Computed values

Calculations on Na6CSe (space group P-6m2) with PBE (remark: doubtful: it includes the strain energy of another functional's geometry) yield a formation energy from the elements of 0.12 eV atom⁻¹.
Calculations on B1 Ga2 N4 Y1 (space group Pm, monoclinic) with PBE yield an effective mass of electrons of 0.23 m_e.
Calculations on Al3 As1 Ga2 P4 (space group Imm2, orthorhombic) with MS2 yield a volume of 20.8 Å^3/atom.
Calculations on BAl3As4 (space group Amm2) (-1.5% biaxial strain in the (100) plane) with HSE06@PBE yield a calculated lowest direct band-gap energy E_dir of 1.152 eV.
Calculations on Li3Ag (space group Fm-3m) with PBE yield a volume of 16.9 Å^3/atom.
Calculations on O6 Sn1 Sr2 Zr1 (space group P4/mmm, tetragonal) with WC (remark: doubtful: it includes the strain energy of another functional's geometry) yield a formation energy from the elements of -2.78 eV atom⁻¹.
With PBE, we obtain for Ca1 Ge2 Hf1 Mg1 (space group Cmmm, orthorhombic) ((001) plane strained biaxially by +1%) a density of states N(E) averaged over approximately EF ± 0.2 eV of 0.305 states/eV per atom, an E(ε) − E(0) of 1.812 meV per atom and a mean in-plane stress (negative in compression) of 1.316 GPa.
Calculations on Mg5 O6 Zn1 (space group P4/mmm, tetragonal) with PBE+D3 yield a volume of 9.6 Å^3/atom.
Calculations on Al1 Mo1 Ti1 W1 (space group F-43m, cubic) with r2SCAN yield a density of states N(E) averaged over approximately EF ± 0.2 eV of 1.001 states/eV per atom and a mean Fermi velocity ⟨vF⟩ of 2.533 10⁵ m/s.
With GLLB-SC, we obtain for Ge3 O8 Si1 (space group C2, monoclinic) (under biaxial strain of -2.4% in the (010) plane, other dimensions fixed) a calculated lowest direct band-gap energy E_dir of 6.571 eV.
Calculations on BiSb3Se3Te3 (space group R3m) with GW (G0W0@PBE) yield a calculated lowest direct band-gap energy E_dir of 0.305 eV.
Calculations on Al1 Ga3 O6 (space group R3, rhombohedral) with r²SCAN+D4 yield a calculated energy gap of 4.29 eV. Experiment gives Al0.5Ga1.5O3 (alloy, monoclinic beta, C2/m) a band gap of 5.15 eV (film, XPS energy loss onset).
Calculations on HfSiO4 (space group F-43m) with PBE yield a volume of 23.3 Å^3/atom. When HfSiO4 (I41/amd) is measured, the volume is 10.73 Å³/atom (diffraction).
Calculations on Au1 Pd1 (space group R-3m, rhombohedral) ((0001) plane strained biaxially by +0.75%) with revPBE yield a density of states N(E) averaged over approximately EF ± 0.2 eV of 0.633 states/eV per atom, a mean Fermi velocity ⟨vF⟩ of 5.014 10⁵ m/s, an E(ε) − E(0) of 1.344 meV per atom and a mean in-plane stress (negative in compression) of 1.466 GPa.
With PBEsol, we obtain for Ag1 Gd1 Pb1 (space group P6_3/mmc, hexagonal) (in the GdCuPb lattice) a highest spin moment of any atom of 6.966 μ_B.
Calculations on chalcopyrite AgGaS2 (space group I-42d) (at 1 GPa) with PBEsol (remark: without LO-TO splitting) yield a maximum zone-center phonon frequency (no LO-TO splitting) of 359 cm^-1. Measurements on AgGaS2 (I-42d) at ambient pressure find a highest zone-centre phonon of 368.3 cm⁻¹ (E(TO) mode).
Calculations on HfZrO4 (space group Cmmm) (+2.25% shear strain between [100] and [010]) with SevenNet-l3i5+D3(BJ) (machine-learned potential) yield a frequency of the lowest Γ-point optical mode (negative values denote imaginary frequencies) of 109.3 cm^-1.
Calculations on I1 Mg2 Sb1 (space group P-6m2, hexagonal) (P = 0.5 GPa) with PBE yield a volume of 29.4 Å^3/atom.
Calculations on Cs2 S3 (space group Cmc2_1, orthorhombic) with r2SCAN yield a unit cell dimension a of 7.717 Å, a cell length b of 11.16 Å, a length of lattice vector c of 8.160 Å, a calculated density of 3.420 g/cc, an avg. NN distance rNN of 2.630 Å and a min. S–1NN distance of 2.081 Å. Measurements on Cs2 S3 (Cmc21) find a = 7.712, b = 10.939, c = 8.111 Å (diffraction, on the paper's own axes) and a density of 3.47 g/cm³.
With PW91, we obtain for Ge1 Ir2 Pt2 Si3 (space group Pm, monoclinic) a density of states N(E) averaged over approximately EF ± 0.2 eV of 0.152 states/eV per atom.
With PBE, we obtain for Ag5 F13 Ti2 (space group C2/m, monoclinic) ((001) plane strained biaxially by +1.5%) (remark: doubtful) a harmonic average of the effective mass of holes over crystal directions of 4.475 m_e.
Calculations on C1 Ge2 Si1 (space group P3m1, trigonal) (P = 4 GPa) with r2SCAN yield a density of states N(E) averaged over approximately EF ± 0.2 eV of 0.249 states/eV per atom.
With PET-OMat-S+D3(BJ) (machine-learned potential), we obtain for Mo1 S8 W3 (space group Imm2, orthorhombic) ((010) plane strained biaxially by -2%) a volume of 17.1 Å^3/atom.
Calculations on rock-salt MgO with PBE0@PBE yield a calculated lowest direct band-gap energy E_dir of 7.203 eV. Experiment gives MgO (Fm-3m) a band gap of 7.8 eV (magnesia).